Simulation summary

With DFT-r2SCAN, we obtain for hexagonal HfTiZn4Al2 [P-6m2] a density of 7.022 g/cm³, a mean distance to the nearest neighbour of 2.590 Å, a lattice constant a of 4.196 Å, a lattice constant c of 8.405 Å and a mean distance from the Zn site to its 11 nearest neighbours of 2.730 Å.
Calculations on orthorhombic Y2Si3 [Fdd2] with DFT-r2SCAN yield a density of 4.485 g/cm³, a mean distance to the nearest neighbour of 2.688 Å, a lattice constant a of 9.504 Å, a lattice constant b of 14.56 Å, a lattice constant c of 5.608 Å and a mean distance from the Y site to its 9 nearest neighbours of 3.037 Å.
Calculations on tetragonal ZnZr3N4 [I4/mmm] with DFT-r2SCAN yield a density of 7.013 g/cm³, a mean distance to the nearest neighbour of 2.261 Å, a lattice constant a of 4.521 Å, a lattice constant c of 9.154 Å and a mean distance from the Zn site to its 6 nearest neighbours of 2.267 Å.
With DFT-HSE06, we obtain for triclinic AgInSnTe2Se2 [P1] a density of 5.550 g/cm³, a mean distance to the nearest neighbour of 2.647 Å, a lattice constant a of 6.120 Å, a lattice constant b of 6.189 Å, a lattice constant c of 7.254 Å and a mean distance from Te to its 3 nearest neighbours of 2.794 Å.
Calculations on trigonal Pt3Pd2 [P-3m1] with DFT-r2SCAN yield a density of 17.51 g/cm³, a mean distance to the nearest neighbour of 2.755 Å, a lattice constant a of 2.755 Å, a lattice constant c of 11.51 Å and a mean distance from the Pd site to its 12 nearest neighbours of 2.771 Å.
With DFT-r2SCAN, we obtain for cubic ScTiRe4 [F-43m] a density of 13.94 g/cm³, a mean distance to the nearest neighbour of 2.751 Å, a lattice constant a of 7.364 Å and a mean distance from the Re site to its 6 nearest neighbours of 2.603 Å.
With DFT-r2SCAN, we obtain for cubic W2MnRu [Fm-3m] a density of 15.05 g/cm³, a mean distance to the nearest neighbour of 2.657 Å, a lattice constant a of 6.137 Å and a mean distance from the W site to its 8 nearest neighbours of 2.657 Å.
With DFT-r2SCAN, we obtain for orthorhombic TaIrPtNi [Pmmm] a density of 18.26 g/cm³, a mean distance to the nearest neighbour of 2.683 Å, a lattice constant a of 3.769 Å, a lattice constant b of 3.819 Å, a lattice constant c of 3.961 Å and a mean distance from the Ta site to its 12 nearest neighbours of 2.723 Å.
With DFT-r2SCAN, we obtain for Heusler ZrPd2Al [Fm-3m] ((001)-plane biaxial strain: +1%) a density of 8.262 g/cm³, a mean distance to the nearest neighbour of 2.786 Å, a shortest distance from Pd to its first shell of neighbours of 2.786 Å, a longest distance from Pd to its first shell of neighbours of 2.786 Å and a strain normal to the (001) plane of -1.539 %.
With DFT-r2SCAN, we obtain for tetragonal Cs2HfBr4I2 [I4/mmm] a density of 4.692 g/cm³, a mean distance to the nearest neighbour of 2.976 Å, a lattice constant a of 8.006 Å, a lattice constant c of 11.24 Å and a mean distance from Cs to its 12 nearest neighbours of 3.997 Å.
Calculations on TiCrSn2O8 [Immm] with DFT-r2SCAN yield a density of 5.842 g/cm³, a mean distance to the nearest neighbour of 1.950 Å, a lattice constant a of 6.155 Å, a lattice constant b of 6.530 Å, a lattice constant c of 6.581 Å and a mean distance from the Cr site to its 6 nearest neighbours of 1.939 Å.
With DFT-r2SCAN, we obtain for trigonal Mg6Pd2Ga [P-3m1] a density of 4.383 g/cm³, a mean distance to the nearest neighbour of 2.731 Å, a lattice constant a of 4.635 Å, a lattice constant c of 8.722 Å and a mean distance from the Ga site to its 8 nearest neighbours of 2.780 Å.
With DFT-HSE06, we obtain for tetragonal PbFI [P4/nmm] a density of 6.682 g/cm³, a mean distance to the nearest neighbour of 2.835 Å, a lattice constant a of 4.204 Å, a lattice constant c of 9.929 Å and a mean distance from the I site to its 13 nearest neighbours of 3.829 Å. In the lab, it shows a = 4.23, c = 8.77 Å.
With DFT-HSE06, we obtain for orthorhombic ordered Sc0.625Ga0.375N [Pmmm] a density of 5.313 g/cm³, a mean distance to the nearest neighbour of 2.163 Å, a lattice constant a of 3.110 Å, a lattice constant b of 6.196 Å, a lattice constant c of 8.855 Å and a mean distance from the Ga site to its 6 nearest neighbours of 2.190 Å.
With DFT-HSE06, we obtain for BaZnO2 [R-3m] (remark: doubtful: two programs disagree under PBEsol) a density of 4.365 g/cm³ and a lattice constant c of 18.39 Å.
With DFT-HSE06, we obtain for triclinic Na2HgBr2I2 [P1] a density of 3.739 g/cm³, a mean distance to the nearest neighbour of 2.760 Å, a lattice constant a of 6.499 Å, a lattice constant b of 6.568 Å, a lattice constant c of 8.124 Å and a mean distance from the Na site to its 4 nearest neighbours of 2.980 Å.
Calculations on tetragonal ZrInSi2 [P4/mmm] with DFT-r2SCAN yield a density of 5.952 g/cm³, a mean distance to the nearest neighbour of 2.899 Å, a lattice constant a of 4.406 Å, a lattice constant c of 3.767 Å and a mean distance from the Si site to its 12 nearest neighbours of 2.971 Å.
With DFT-r2SCAN, we obtain for cubic CaAgRhH6 [F-43m] (+0.75% strain applied along the [001] axis) a density of 4.935 g/cm³, a mean distance to the nearest neighbour of 1.835 Å, a shortest distance from Rh to its first shell of neighbours of 1.652 Å, a longest distance from Rh to its first shell of neighbours of 1.653 Å and a mean transverse strain of -0.221 %.
Calculations on Mg5S4Te [I-4m2] with DFT-r2SCAN yield a density of 2.546 g/cm³, a mean distance to the nearest neighbour of 2.497 Å, a lattice constant a of 4.140 Å, a lattice constant c of 28.72 Å and a mean distance from the Mg site to its 4 nearest neighbours of 2.523 Å.
Calculations on Na8Se3S [Pm-3m] with DFT-PBEsol yield a density of 2.507 g/cm³, a mean distance to the nearest neighbour of 2.869 Å, a lattice constant a of 6.694 Å, a mean distance from S to its 8 nearest neighbours of 2.855 Å and a mean distance from Se to its 8 nearest neighbours of 2.914 Å.
Calculations on tetragonal NbV3Pt6Zn2 [I4mm] with DFT-r2SCAN yield a density of 14.83 g/cm³, a mean distance to the nearest neighbour of 2.699 Å, a lattice constant a of 3.891 Å, a lattice constant c of 22.89 Å, a mean distance from V to its 12 nearest neighbours of 2.731 Å and a mean distance from Nb to its 12 nearest neighbours of 2.766 Å.
With DFT-r2SCAN, we obtain for monoclinic Al2S3 [C2/m] a density of 2.654 g/cm³, a mean distance to the nearest neighbour of 2.274 Å, a lattice constant a of 15.34 Å, a lattice constant b of 3.603 Å, a lattice constant c of 6.976 Å and a β of the conventional cell of 103.0 °. In the lab, Al2S3 (wurtzite, P63mc) shows a density of 2.55 g/cm³.
With DFT-r2SCAN, we obtain for YB2C2 [I4/mcm] a density of 4.365 g/cm³, a mean distance to the nearest neighbour of 1.751 Å, a lattice constant a of 5.332 Å, a lattice constant c of 7.201 Å and a mean distance from the Y site to its 16 nearest neighbours of 2.716 Å.
With r2SCAN+D3(BJ), we obtain for La2AlSbTe6 [Cm] a density of 5.493 g/cm³, a mean distance to the nearest neighbour of 2.916 Å, a lattice constant a of 21.48 Å, a lattice constant b of 4.297 Å, a lattice constant c of 7.864 Å and a β of the conventional cell of 96.78 °.